Simulation summary

According to r²SCAN, V3Mo3Sb2 in R32 has a lattice parameter along the a axis of 7.073 Å, a lattice parameter c of 8.643 Å, a ρ of 9.101 g/cm3 and an average nearest-neighbor distance of 2.564 Å.
At the r²SCAN level, La4O3 in I4/mmm (under biaxial strain of +1% in the (001) plane) shows a lattice parameter along the a axis of 5.180 Å, a lattice parameter c of 10.45 Å, a ρ of 7.151 g/cm3, an average nearest-neighbor distance of 2.565 Å, a shortest bond length from La to its first coordination sphere of 2.530 Å and a maximum first-shell La–neighbour separation r_max of 2.612 Å.
Experimentally, unstrained CsIO3 (R3m) has a = 6.605, c = 8.087 Å (296 K, diffraction). Experimentally, unstrained CsIO3 (cubic, Pm-3m) has a density of 4.85 g/cm³. According to r²SCAN, cesium iodate in R3m (under biaxial strain of -2.4% in the (0001) plane) has a lattice parameter along the a axis of 6.462 Å, a lattice parameter c of 8.231 Å, a ρ of 5.151 g/cm3 and an ε⊥ (normal to the (0001) plane) of 1.769 %.
According to r²SCAN, Zr3InN in Pm-3m has a lattice parameter along the a axis of 4.509 Å, a ρ of 7.291 g/cm3, an average nearest-neighbor distance of 2.441 Å, a shortest bond length from N to its first coordination sphere of 2.254 Å and a maximum first-shell N–neighbour separation r_max of 2.254 Å.
Experimentally, Bi2GeO5 (Cmc21) has a = 15.667, b = 5.493, c = 5.376 Å (diffraction, on the paper's own axes). According to r²SCAN, Bi2GeO5 in Cmc2_1 (under biaxial strain of -1.5% in the (001) plane) has a lattice parameter along the a axis of 15.50 Å, a unit cell dimension b of 5.439 Å, a lattice parameter c of 5.444 Å, a ρ of 8.260 g/cm3, an average nearest-neighbor distance of 1.961 Å and a shortest bond length from Ge to its first coordination sphere of 1.727 Å.
According to r²SCAN, TaAl2C2 in Immm (under 3 GPa pressure) has a lattice parameter along the a axis of 3.078 Å, a unit cell dimension b of 4.002 Å, a lattice parameter c of 9.476 Å, a ρ of 7.366 g/cm3, an average nearest-neighbor distance of 2.048 Å and a shortest bond length from Ta to its first coordination sphere of 2.175 Å.
At the r²SCAN level, Y2CS in R-3m shows a lattice parameter along the a axis of 3.720 Å, a lattice parameter c of 19.06 Å, a ρ of 4.838 g/cm3 and an average nearest-neighbor distance of 2.606 Å.
At the r²SCAN level, Cu2NiSn in P4/mmm (-3% uniaxial strain along [110]) shows a lattice parameter along the a axis of 3.652 Å, a lattice parameter c of 3.985 Å, a ρ of 9.517 g/cm3, an average nearest-neighbor distance of 2.539 Å, a shortest bond length from Ni to its first coordination sphere of 2.539 Å and a maximum first-shell Ni–neighbour separation r_max of 2.703 Å.
According to r²SCAN, SnZnTi6 in P4/mmm (under biaxial strain of -0.75% in the (001) plane) has a lattice parameter along the a axis of 5.736 Å, a lattice parameter c of 4.097 Å, a ρ of 5.806 g/cm3, an average nearest-neighbor distance of 2.829 Å, a shortest bond length from Ti to its first coordination sphere of 2.796 Å and a maximum first-shell Ti–neighbour separation r_max of 2.940 Å.
At the r2SCAN+rVV10 level, Pb2CaBr6 in R-3m shows a lattice parameter along the a axis of 4.336 Å, a lattice parameter c of 56.61 Å, a ρ of 5.048 g/cm3 and an average nearest-neighbor distance of 2.995 Å.
At the r²SCAN level, GaIn2PSb2 in I-4m2 shows a lattice parameter along the a axis of 4.378 Å, a lattice parameter c of 18.65 Å, a ρ of 5.332 g/cm3 and an average nearest-neighbor distance of 2.632 Å.
According to r²SCAN, In3Ni8Ag in R3m (under 5 GPa pressure) has a lattice parameter along the a axis of 4.790 Å, a lattice parameter c of 23.46 Å, a ρ of 9.854 g/cm3, an average nearest-neighbor distance of 2.511 Å, a shortest bond length from Ag to its first coordination sphere of 2.782 Å and a maximum first-shell Ag–neighbour separation r_max of 2.890 Å.